DFT results

formula  symmetry  system  method  remark  result  measured
Li (lithium metal)  Im-3m  -0.75% isotropic strain within the (111) plane  LDA  -  mean density of states in a window of roughly ±0.2 eV centred on E_F 0.490 states/eV per atom; average Fermi velocity 8.191 10⁵ m/s; free-carrier plasma energy averaged over all directions 6.689 eV; ab-plane unscreened plasma frequency 6.704 eV; c-axis Drude plasma frequency 6.660 eV; (ρλ)_avg over directions 9.346 10⁻¹⁶ Ω m²  unstrained Li (Im-3m): plasma energy = 6.4 eV (by fitting optical data), plasma energy = 6.4 eV (Drude fit to optical data)
Cu3Au-type Pt3Sc  -  -  r²SCAN  -  mean density of states in a window of roughly ±0.2 eV centred on E_F 0.679 states/eV per atom; average Fermi velocity 4.036 10⁵ m/s  -
β-molybdenum diboride  -  -  rev-vdW-DF2  -  mean density of states in a window of roughly ±0.2 eV centred on E_F 0.312 states/eV per atom  -
ZnPt  Pm-3m  -  GGA-PBEsol  -  mean density of states in a window of roughly ±0.2 eV centred on E_F 0.474 states/eV per atom; free-carrier plasma energy averaged over all directions 6.890 eV; (ρλ)_avg over directions 8.624 10⁻¹⁶ Ω m²  -
MoSi2C3  P3m1  -  r²SCAN+SOC  -  mean density of states in a window of roughly ±0.2 eV centred on E_F 0.219 states/eV per atom  -
α-calcium  -  -1% isotropic strain within the (111) plane  GGA-PBE  -  mean density of states in a window of roughly ±0.2 eV centred on E_F 1.185 states/eV per atom; average Fermi velocity 4.038 10⁵ m/s; free-carrier plasma energy averaged over all directions 4.411 eV; ab-plane unscreened plasma frequency 4.375 eV; c-axis Drude plasma frequency 4.482 eV; (ρλ)_avg over directions 11.40 10⁻¹⁶ Ω m²  -
AuLuGe  P6_3mc  -  LDA  doubtful  mean density of states in a window of roughly ±0.2 eV centred on E_F 0.145 states/eV per atom  -
Ni3V  I4/mmm  in the unit cell of NbNi3  GGA-PBEsol  -  mean density of states in a window of roughly ±0.2 eV centred on E_F 0.758 states/eV per atom; average Fermi velocity 2.485 10⁵ m/s; max. atomic spin moment m_s 0.000 Bohr magnetons  -